Formula & Space group & Case & experiment & Theory & Remark & Result \\
\hline
GdRu4In2Sn4 & I-42m & - & - & PBE+U & - & largest single-site spin moment (m_max) 6.930 Bohr magnetons \\
Ge5Si3 & P3m1 & - & - & DFT-LDA & - & computed bandgap 0.21 eV \\
Na4TlMnO4 & Pmn21 & - & - & PBE+U & - & ΔHf -1.53 eV per atom \\
hcp aluminium & - & -0.8% biaxial strain in the (0001) plane & unstrained Al (Fm-3m): volume = 16.41 Å³/atom (diffraction) & MEAM (force field) & - & cell volume per atom 16.5 Å^3/atom \\
CdI2-type manganese diiodide & - & at 8 GPa & - & LDA+U & not the ground state & magnetization M 1.67 μB/atom \\
BaFe2HfO6 & P4/mmm & - & - & GGA-PBE & doubtful & largest single-site spin moment (m_max) 2.239 Bohr magnetons \\
hafnium dioxide & P42/nmc & -1.5% uniaxial strain along [100] & unstrained HfO2 (P21/c): volume = 11.53 Å³/atom (diffraction) & PET-OMAD-S (machine-learned potential) & - & cell volume per atom 10.8 Å^3/atom \\
Sn3Se2Te & P-3m1 & - & - & SevenNet-0 (machine-learned potential) & - & isotropic shear modulus μ (Hill approximation) 18.85 GPa; Young's modulus E in the Hill approximation 48.93 GPa; single-crystal elastic constant C11 64.72 GPa; single-crystal elastic constant C12 21.05 GPa; single-crystal elastic constant C13 34.60 GPa; single-crystal elastic constant C33 53.29 GPa \\
In4Ga4P5As3 & Cm & - & - & SevenNet-l3i5 (machine-learned potential) & - & isotropic shear modulus μ (Hill approximation) 34.88 GPa; Young's modulus E in the Hill approximation 87.42 GPa; ν_VRH 0.253; Vickers hardness (empirical model) 5.267 GPa; vL (polycrystal) 4.736 km/s; speed of sound (shear waves, polycrystal) 2.723 km/s \\
wurtzite ZnS & P63mc & started as wurtzite & band gap = 3.87 eV & HSEsol & - & computed bandgap 3.39 eV \\
Pt2PdNiGe4 & Pm & at 4.5 GPa & - & WC & - & average DOS within approximately ±0.2 eV of the Fermi level 0.288 states/eV per atom \\
PIN & Amm2 & +2% biaxial strain in the (100) plane, other dimensions held & - & GGA-PBE & - & effective mass of electrons 0.77 m_0 \\
ScAlO3 & R32 & - & - & PBE0 & - & computed smallest direct gap 7.095 eV \\
In2GaAlS6 & P-6m2 & - & - & PET-MAD-S 1.6+D3(BJ) (machine-learned potential) & - & cell volume per atom 20.6 Å^3/atom \\
Cs2AgBiBr6 & Fm-3m & -1.5% uniaxial strain along [111] & unstrained Cs2AgBiBr6 (double perovskite, Fm-3m): band gap = 1.95 eV & GLLB-SC & - & computed bandgap 2.27 eV \\
Zn4S3Se & P3m1 & +1% uniaxial strain along [0001] & - & PET-MAD-S 1.6 (machine-learned potential) & - & E(ε) − E(0) 0.773 meV per atom; axial stress under uniaxial loading (tensile positive) 1.188 GPa \\